1. Zr3Bi2Sb (#63): r²SCAN ρ 9.075 g/cm3, mean nearest-neighbour (NN) spacing 2.930 angstrom, a-axis length 3.849 angstrom, b 10.72 angstrom, cell parameter along the c axis 14.43 angstrom, average distance from the Zr site to its 9 nearest neighbors 3.170 angstrom
2. Sr2AgBi (#221): r²SCAN ρ 6.265 g/cm3, mean nearest-neighbour (NN) spacing 3.483 angstrom, a-axis length 8.050 angstrom
3. Ac2HfN2Se2 (#139): HSE06 ρ 9.181 g/cm3, mean nearest-neighbour (NN) spacing 2.523 angstrom, a-axis length 4.330 angstrom, cell parameter along the c axis 15.79 angstrom, Se-site bond distance averaged over the first neighbor shell 2.763 angstrom
4. Pt3Co3Al2 (#47): r²SCAN ρ 12.74 g/cm3, mean nearest-neighbour (NN) spacing 2.553 angstrom, a-axis length 3.757 angstrom, b 4.032 angstrom, cell parameter along the c axis 7.023 angstrom, average distance from the Co site to its 12 nearest neighbors 2.659 angstrom
5. TaCu8 (#139): GGA-PBEsol ρ 10.44 g/cm3, mean nearest-neighbour (NN) spacing 2.531 angstrom, a-axis length 7.853 angstrom, cell parameter along the c axis 3.557 angstrom, average distance from the Cu site to its 12 nearest neighbors 2.581 angstrom
6. In4GaSb5 (#82): r²SCAN ρ 5.585 g/cm3, mean nearest-neighbour (NN) spacing 2.749 angstrom, a-axis length 10.22 angstrom, cell parameter along the c axis 6.472 angstrom, average distance from the Sb site to its 4 nearest neighbors 2.803 angstrom
7. Sc2GeO4 (#227): r²SCAN ρ 4.080 g/cm3, mean nearest-neighbour (NN) spacing 2.141 angstrom, a-axis length 9.035 angstrom, average distance from the O site to its 4 nearest neighbors 2.147 angstrom
8. MgTiH6 (#148): GGA-PBEsol ρ 2.010 g/cm3, mean nearest-neighbour (NN) spacing 1.818 angstrom, a-axis length 3.928 angstrom, cell parameter along the c axis 14.51 angstrom, average distance from the H site to its 2 nearest neighbors 1.855 angstrom
9. Ti4AlPbC2 (#187): r²SCAN ρ 6.338 g/cm3, mean nearest-neighbour (NN) spacing 2.333 angstrom, a-axis length 3.140 angstrom, cell parameter along the c axis 13.80 angstrom, average distance from the Pb site to its 12 nearest neighbors 3.082 angstrom
10. WTeO6 (P3): r²SCAN ρ 6.966 g/cm3, mean nearest-neighbour (NN) spacing 1.902 angstrom, a-axis length 5.064 angstrom, cell parameter along the c axis 13.12 angstrom
11. Cs2ZnClI3 (#71): HSE06 ρ 4.233 g/cm3, mean nearest-neighbour (NN) spacing 3.038 angstrom, a-axis length 5.367 angstrom, b 5.848 angstrom, cell parameter along the c axis 18.68 angstrom, average distance from the Zn site to its 6 nearest neighbors 2.791 angstrom
12. Y2CdS4 thiospinel: r²SCAN ρ 3.905 g/cm3, mean nearest-neighbour (NN) spacing 2.619 angstrom, a-axis length 11.25 angstrom, average distance from the Y site to its 6 nearest neighbors 2.736 angstrom [measured: density 3.94 g/cm³ (spinel, X-ray density), a = 11.172 Å (spinel)]
13. LiTaO2 (#156), 38% unlike-species pairs, P3m1 ordering: r²SCAN ρ 9.154 g/cm3, mean nearest-neighbour (NN) spacing 2.068 angstrom, a-axis length 2.888 angstrom, cell parameter along the c axis 22.09 angstrom
14. Mo3ReS8 (#187): r2SCAN+D3(BJ) ρ 5.671 g/cm3, mean nearest-neighbour (NN) spacing 2.398 angstrom, a-axis length 3.179 angstrom, cell parameter along the c axis 24.44 angstrom, average distance from the Mo site to its 6 nearest neighbors 2.403 angstrom
15. LaNi2Sb2 (#139): GGA-PBEsol ρ 8.285 g/cm3, mean nearest-neighbour (NN) spacing 2.666 angstrom, a-axis length 4.360 angstrom, cell parameter along the c axis 10.54 angstrom, average distance from the La site to its 18 nearest neighbors 3.459 angstrom
16. TaW5Cr (#42): r²SCAN ρ 17.54 g/cm3, mean nearest-neighbour (NN) spacing 2.668 angstrom, a-axis length 3.154 angstrom, b 4.476 angstrom, cell parameter along the c axis 30.91 angstrom, average distance from the Cr site to its 8 nearest neighbors 2.658 angstrom
17. TiNbAl6 (Cmmm): r²SCAN ρ 3.998 g/cm3, mean nearest-neighbour (NN) spacing 2.697 angstrom, a-axis length 5.411 angstrom, b 16.24 angstrom, cell parameter along the c axis 8.586 angstrom, average distance from the Ti site to its 12 nearest neighbors 2.813 angstrom
18. BaCuSF (P4/nmm): GGA-PBEsol ρ 5.736 g/cm3, mean nearest-neighbour (NN) spacing 2.490 angstrom, a-axis length 4.037 angstrom, cell parameter along the c axis 8.951 angstrom, average distance from the S site to its 4 nearest neighbors 2.396 angstrom [measured: a = 4.123, c = 9.033 Å]
19. MgMn4S3Se2 (#160): r²SCAN (remark: not the ground state) ρ 3.474 g/cm3, mean nearest-neighbour (NN) spacing 2.471 angstrom, a-axis length 4.066 angstrom, cell parameter along the c axis 49.90 angstrom, average distance from the Mn site to its 4 nearest neighbors 2.500 angstrom
20. FrKNaP (P-3m1): HSE06 ρ 3.289 g/cm3, mean nearest-neighbour (NN) spacing 3.262 angstrom, a-axis length 5.156 angstrom, average distance from the P site to its 10 nearest neighbors 3.379 angstrom
21. NbCoNi2Al4 (#123): r²SCAN ρ 5.987 g/cm3, mean nearest-neighbour (NN) spacing 2.530 angstrom, a-axis length 3.984 angstrom, cell parameter along the c axis 6.589 angstrom, average distance from the Nb site to its 12 nearest neighbors 2.744 angstrom
22. Pb2TcO4 (#139): r²SCAN ρ 9.717 g/cm3, mean nearest-neighbour (NN) spacing 2.131 angstrom, a-axis length 3.856 angstrom, average distance from the Pb site to its 9 nearest neighbors 2.737 angstrom
23. Ag4MoTe4 (#121): r²SCAN ρ 6.428 g/cm3, mean nearest-neighbour (NN) spacing 2.726 angstrom, a-axis length 6.492 angstrom, cell parameter along the c axis 12.72 angstrom, average distance from the Mo site to its 4 nearest neighbors 2.694 angstrom
24. CaSr3Pd (I4mm): r²SCAN ρ 3.091 g/cm3, mean nearest-neighbour (NN) spacing 2.942 angstrom, a-axis length 6.047 angstrom, cell parameter along the c axis 12.03 angstrom, Ca-site bond distance averaged over the first neighbor shell 2.826 angstrom
25. V3Cr2C2N3 (#160): GGA-PBEsol ρ 6.287 g/cm3, mean nearest-neighbour (NN) spacing 2.023 angstrom, a-axis length 2.897 angstrom, cell parameter along the c axis 35.19 angstrom, average distance from the V site to its 6 nearest neighbors 2.050 angstrom
26. Ti3TaAl2N2 (#187): r²SCAN ρ 6.350 g/cm3, mean nearest-neighbour (NN) spacing 2.277 angstrom, a-axis length 2.986 angstrom, cell parameter along the c axis 27.54 angstrom
27. Li2BiSbS2Cl4 (#38): r2SCAN+D3(BJ) ρ 4.271 g/cm3, mean nearest-neighbour (NN) spacing 2.513 angstrom, a-axis length 9.071 angstrom, b 3.815 angstrom, cell parameter along the c axis 12.37 angstrom, average distance from the Li site to its 4 nearest neighbors 2.464 angstrom
28. YAl2BN4 (#10): HSE06 ρ 4.551 g/cm3, mean nearest-neighbour (NN) spacing 1.916 angstrom, a-axis length 5.296 angstrom, b 2.831 angstrom, cell parameter along the c axis 5.584 angstrom, ∠(a, c) of the conventional cell 113.9 deg
29. BaIr2Ga5 (Immm): r²SCAN ρ 8.770 g/cm3, mean nearest-neighbour (NN) spacing 2.575 angstrom, a-axis length 4.231 angstrom, b 7.162 angstrom, cell parameter along the c axis 10.88 angstrom, average distance from the Ir site to its 7 nearest neighbors 2.517 angstrom
30. cubic perovskite PbMoO3: GGA-PBEsol ρ 9.287 g/cm3, mean nearest-neighbour (NN) spacing 2.152 angstrom, a-axis length 3.975 angstrom, average distance from the Pb site to its 12 nearest neighbors 2.810 angstrom [measured: a = 3.999 Å (neutron powder diffraction at room temperature)]
31. PbSi4C7 (Amm2): r2SCAN+rVV10 ρ 3.822 g/cm3, mean nearest-neighbour (NN) spacing 1.675 angstrom, a-axis length 5.745 angstrom, b 2.643 angstrom, cell parameter along the c axis 23.10 angstrom, average distance from the Pb site to its 3 nearest neighbors 2.511 angstrom
32. Hf2NbNi4Ge4 (#71): r²SCAN ρ 10.20 g/cm3, mean nearest-neighbour (NN) spacing 2.455 angstrom, a-axis length 3.888 angstrom, b 6.386 angstrom, cell parameter along the c axis 12.79 angstrom, average distance from the Nb site to its 6 nearest neighbors 2.711 angstrom